Simulation summary

Ag2Al2SeS3 in C2, +3% biaxial strain in the (001) plane by LDA (remark: doubtful: it includes the strain energy of another functional's geometry) → energy relative to the unstrained structure 12.25 meV atom⁻¹
calcite-type BFeO₃ by PBEsol (remark: not the ground state) → density of states N(E) averaged over approximately EF ± 0.2 eV 0.750 states/eV per atom, near-EF spin polarization -40.83 %, largest on-site spin moment 3.855 Bohr magnetons [experiment: ordered moment = 4.7 μB (for Fe, 77 K)]
O₄SiSn in P2, no. 3, +1% isotropic strain within the (001) plane by PBEsol → energy relative to the unstrained structure 0.151 meV atom⁻¹, average of the two in-plane principal stresses (tension taken as positive) 0.478 GPa
CrN in I4/mmm, -1.2% biaxial strain in the (001) plane by PBE → average volume per atom 8.7 Å³ per atom [experiment: unstrained CrN (Fm-3m): volume = 8.92 Å³/atom (diffraction)]